First-principles data

Formula, Space group, Case, Theory, Remark, Result, measured
CaCd₃Zn, "I4mm, No. 107", -, SevenNet-0 (machine-learned potential), -, volume 24.3 Å³ per atom, -
Ca₃In₂Ge, "Cmmm, No. 65", -, hybrid DFT (HSE06), doubtful, density of states within about 0.2 eV of the Fermi energy 0.251 states/eV per atom, -
ordered HgS₀.₅Se₀.₅, "I-42d, No. 122", -, DFT (PBEsol), -, volume 27.0 Å³ per atom, -
ZrTiGe, "P-62m, No. 189", -, DFT (r2SCAN), -, density of states within about 0.2 eV of the Fermi energy 0.573 states/eV per atom, -
ordered GaP₀.₅As₀.₅, "P3m1, No. 156", (0001) in-plane biaxial strain of -1%, GFN1-xTB (tight binding), -, strain energy per atom 2.127 meV atom⁻¹; mean in-plane stress (negative in compression) -1.498 GPa, -
A15 Nb₃Rh, -, uniaxially strained by +0.5% along [110], DFT (r2SCAN), -, density of states within about 0.2 eV of the Fermi energy 0.658 states/eV per atom; strain energy per atom 0.277 meV atom⁻¹; uniaxial tensile stress (negative in compression) 1.063 GPa, -
CuPbBi, "F-43m, No. 216", -, DFT (PBEsol), without LO-TO splitting, highest phonon wavenumber at q = 0 (without LO–TO splitting) 104 cm-1, -
zinc-blende CdS, F-43m, -, DFT (PBEsol), -, volume 24.7 Å³ per atom, volume 24.81 Å³/atom (diffraction)
HfPdIn, "Cmcm, No. 63", -, r²SCAN+D3(BJ)-ATM, -, volume 18.8 Å³ per atom, -
Sr2AuP, Fm-3m, -, PET-MAD-S 1.6 (machine-learned potential), -, frequency of the lowest Γ-point optical mode (negative values denote imaginary frequencies) 75.18 cm-1, -
aluminium selenide, "Cc, No. 9", (001) in-plane biaxial strain of +2%, DFT (PBEsol), -, total (electronic + ionic) dielectric constant 9.8, -
ZnAlInTiO₆, "R3, No. 146", -, LDA+U, -, elastic stiffness constant C33 303.3 GPa; elastic stiffness constant C44 67.31 GPa; max. Γ phonon freq. (computed cell) 695.6 cm-1; ZnIn₂TiO₆–ZnAl₂TiO₆ mixing energy (R3 endmembers as reference) 28.14 meV atom⁻¹; Poisson's ratio (Hill) 0.340; longitudinal wave velocity of the polycrystalline aggregate 7.241 km s⁻¹, -
MgCdZn₄Te₆, "P3m1, No. 156", -, DFT (PBEsol), without LO-TO splitting, highest phonon wavenumber at q = 0 (without LO–TO splitting) 283 cm-1, -
ZrTiZn, "P4/mmm, No. 123", -, optB86b-vdW, -, volume 18.0 Å³ per atom, -
Bi2Se3, R-3c, -, DFT-LDA, -, volume 30.7 Å³ per atom, Bi2Se3 (R-3m): volume 28.38 Å³/atom (diffraction)
Li4MgZn3As4, P-43m, -, DFT (r2SCAN), -, electron effective mass m* 0.11 m_0, -
MgTaIr2, Fm-3m, -, DFT (r2SCAN), -, volumetric mass density 15.78 g/cm3; average nearest-neighbor distance 2.722 Å; cell length a 6.285 Å; average distance from the Ta site to its 8 nearest neighbors 2.722 Å, -
HfNi₂Si₂, "I4/mmm, No. 139", uniaxially strained by -2% along [001], DFT-LDA, -, computed band gap 0.00 eV, -
TiNbAlC, P63mc, -, SCAN+rVV10, -, density of states within about 0.2 eV of the Fermi energy 0.337 states/eV per atom; total-energy difference E − E_P-6m2 1.17 meV atom⁻¹, -
YPb₂SbO₆, "C2/m, No. 12", strained +3% in shear between [001] and [010], DFT (PBEsol), -, strain energy per atom 2.581 meV atom⁻¹; shear stress 1.956 GPa, -
B₂PAs, "P-4m2, No. 115", "biaxially strained by +1.5% in the (100) plane, cell otherwise fixed", hybrid DFT (HSE06), without LO-TO splitting, highest phonon wavenumber at q = 0 (without LO–TO splitting) 769 cm-1, -
gallium vanadate, "F-43m, No. 216", -, PBEsol+U, -, volume 22.7 Å³ per atom, -
Pb₂BO₃Br, "P321, No. 150", -, DFT (PBEsol), -, incompressibility 33 GPa, -
SrCaMgPAs, "Cmc2₁, No. 36", under 0.5 GPa pressure, DFT (PBEsol), without LO-TO splitting, highest phonon wavenumber at q = 0 (without LO–TO splitting) 343 cm-1, -